MgCd4O5 (No. 160) | LDA | lowest optical-branch frequency at the BZ center (negative for an imaginary mode) 28.18 cm-1
Fe3SSe2 (No. 129), +0.8% biaxial strain in the (001) plane | rev-vdW-DF2 | out-of-plane strain normal to (001) -0.876 %
K2LiLuCl6 (R-3m) | r2SCAN | E_form -2.3 eV atom⁻¹
Ir, at 5 GPa | r2SCAN | V/N 14 Å3/atom [experiment: Ir (Fm-3m) at ambient pressure: volume 14.15 Å³/atom (diffraction)]
Pt2Si (No. 62), on the lattice of Ni2Si | r2SCAN+rVV10 | DOS within ~0.4 eV of EF 0.255 states/eV per atom
BaCa7Zn4S12 (No. 6) | revTPSS | electron effective mass m* 0.52 mₑ
AsSbSTe2 (R3m), at 3 GPa | HSE06@PBE (remark: doubtful: the step to a band edge, which was taken from another method's bands, may not hold here) | calculated minimum direct band gap 0.199 eV
FePtPdNi (No. 47), -2.4% biaxial strain in the (100) plane | PET-OMat-S (machine-learned potential) | V/N 13 Å3/atom
Sc4N3F3 (No. 5) | PBEsol | E_form -2.5 eV atom⁻¹
TmCo3Ag2 (P6/mmm) | PBEsol | calculated bandgap energy 0.0 eV
InCu3O2 (No. 51), at 8 GPa | r2SCAN | V/N 13 Å3/atom
H2HgGeO4 (No. 26) | SCAN | calculated minimum direct band gap 0.718 eV
Ga2AlAs2Sb (P3m1) | PBE (remark: without LO-TO splitting) | highest-frequency Γ mode without LO–TO splitting 318 cm-1
InScN2 (P-4m2) | PBEsol | hole effective mass (harmonic mean over directions) 1.116 mₑ
WC-type VN (P-6m2) | PET-OMat-S (machine-learned potential) | ΔE relative to the B1 phase -194.0 meV atom⁻¹
Au3Cu3Sn2 (No. 38) | PET-OMat-S (machine-learned potential) (remark: without LO-TO splitting) | highest-frequency Γ mode without LO–TO splitting 172 cm-1
stannite Cu2ZnGeTe4, -1.5% uniaxial strain along [001] | r2SCAN | V/N 27 Å3/atom
Ag3CuAl8 (No. 21), +1.6% biaxial strain in the (001) plane | EAM (force field) | elastic strain energy 1.395 meV atom⁻¹ | mean biaxial stress (tension positive) 0.760 GPa
KNaTa2S6 (P4/mmm) | PBEsol (remark: without LO-TO splitting) | highest-frequency Γ mode without LO–TO splitting 440 cm-1
Ge3Si3N8 (No. 174), +2% biaxial strain in the (0001) plane | PBEsol | mean biaxial stress (tension positive) 9.026 GPa
CuInO2 (No. 156), +3% uniaxial strain along [0001], other dimensions held | PBEsol | DOS within ~0.2 eV of EF 0.440 states/eV per atom | mean Fermi velocity ⟨vF⟩ 1.902 10⁵ m/s | elastic strain energy 3.295 meV atom⁻¹ | uniaxial stress (tension positive) 3.160 GPa
SrPbNd4O8 (Amm2), +3% biaxial strain in the (010) plane, other dimensions held | PBE | net magnetization 0.9 μB/atom
CoPtSi2 (No. 4), -1% biaxial strain in the (001) plane | PBE | V/N 13 Å3/atom
Zr2TiSiO8 (No. 119) | MACE-MPA-0 (machine-learned potential) | E_form -3.3 eV atom⁻¹
Ge2Si3 (No. 12), -2.4% biaxial strain in the (001) plane | GFN1-xTB (tight binding) | V/N 22 Å3/atom
ZnTe (No. 186) | PBE (remark: doubtful) | static dielectric constant κ 12 [experiment: ZnTe (cubic, F-43m): static permittivity 10.4 (300 K)]
CoCu (No. 129) | PBE | calculated bandgap energy 0.0 eV
ZrO2 (P42/nmc), +1% biaxial strain in the (001) plane | rigid-ion Morse (force field) (remark: doubtful) | elastic strain energy 5.032 meV atom⁻¹ | mean biaxial stress (tension positive) 7.196 GPa
ScB2As3 (No. 187), on the lattice of AlB2As3 | PBE+D3(BJ) | ⟨dNN⟩ 2.241 angstrom | d_avg (Sc site to first-shell neighbours) 2.758 angstrom
Ta2W2SSe7 (P3m1) | r2SCAN+D3(BJ)-ATM | DOS within ~0.4 eV of EF 0.333 states/eV per atom
Al4SnO8 (No. 12), +1.5% biaxial strain in the (001) plane | rigid-ion Morse (force field) | V/N 10 Å3/atom
MoS2, sheet, +0.5% uniaxial strain along a shortest lattice vector | MACE-MPA-0 (machine-learned potential) (remark: without LO-TO splitting) | highest-frequency Γ mode without LO–TO splitting 447 cm-1